First-principles data

monoclinic NbTe2 in C2/m
functional: DFT (r2SCAN)
lattice constant a: 15.10 Å
lattice constant b: 3.694 Å
lattice constant c: 9.637 Å
experiment: a = 19.436, b = 3.645, c = 9.327 Å (single crystal, 295 K, single-crystal XRD, on the paper's own axes)

Hf2ZrSe6 in C2/m, sheet, 1 layer
functional: rev-vdW-DF2
electron affinity: 5.22 eV

CaMg2S3 in Immm, (010) surface, 8.1 Å film
functional: DFT (r2SCAN)
ionization energy: 5.45 eV

Sr4SnO6 in R-3c, neutral H interstitial, 44-atom cell, from the pure elements
functional: optB88-vdW
remark: doubtful: it includes the strain energy of another functional's geometry
formation energy: 1.87 eV

ZrMoSeTe3 in P3m1, Sb substituting for Te (site 3 of 3), 1 in 12
functional: r²SCAN+rVV10
density of states within about 0.4 eV of the Fermi level: 0.412 states/eV per atom

(100)-oriented Ga4AlP4As surface in I-4m2, #119, thickness t = 7.8 Å
functional: DFT (r2SCAN)
surface energy: 0.88 J/m2

AgHg2InS4 in I-42m, #121
functional: DFT-LDA
calculated band gap: 0.00 eV

MnFe5Co6 in Immm, #71
functional: hybrid DFT (HSE06)
density of states within about 0.4 eV of the Fermi level: 0.123 states/eV per atom
spin polarisation near the Fermi level: 86.10 %
largest spin moment on one atom: 3.669 μB